DFT results

GaScAl3N5 (P1); hybrid DFT (HSE06); density 3.897 g cm⁻³; mean nearest-neighbour (NN) spacing 1.917 Å; lattice parameter a 4.506 Å; b lattice parameter 5.481 Å; unit-cell edge length c 5.510 Å; Al–neighbour distance averaged over the 4 closest atoms 1.899 Å
Cd2MgS2Se (Imm2, orthorhombic); vdW-DF2; E_f -1.01 eV atom⁻¹
AlGa5P4Sb2 (Pmm2, orthorhombic), +1.5% (001) biaxial strain; DFT-PBEsol; cell volume per atom 23.1 A^3/atom
Ag2CaCl6Pb (R3, rhombohedral); DFT (LDA); theoretical E_gap 2.59 eV
HgNi (Pm-3m), -1.5% biaxial strain in the (001) plane; DFT (r2SCAN); cell volume per atom 15.0 A^3/atom [measured: unstrained HgNi (P4/mmm): volume = 13.99 Å³/atom (diffraction)]
YTi2N3 (I4/mmm), at 4.5 GPa; DFT (r2SCAN) (remark: without LO-TO splitting); highest-frequency Γ mode without LO–TO splitting 622 1/cm
Mg3SSe2 (Immm, orthorhombic), -2% (001) biaxial strain; DFT-PBEsol; strain energy per atom 7.528 meV/atom; half-trace of the in-plane stress tensor (compression negative) -3.182 GPa
GaIrMgTi (F-43m, cubic); DFT-PBEsol; wavenumber of the lowest-lying optical phonon at the Brillouin zone centre (negative if imaginary) 156.6 1/cm; extraordinary minus ordinary refractive index 0.000
CdGaSe2Te2Tl (C2, monoclinic); hybrid DFT (HSE06); theoretical minimum direct energy gap 1.180 eV
Ag2FrRbSe2 (C2/m, monoclinic); hybrid DFT (HSE06); theoretical E_gap 1.01 eV
HfMg2OS3 (Cm, monoclinic); DFT (r2SCAN) (remark: without LO-TO splitting); highest-frequency Γ mode without LO–TO splitting 547 1/cm
In2Sc5TiAg4 (I4/mmm); DFT-PBEsol; magnetic moment 0.15 μB/atom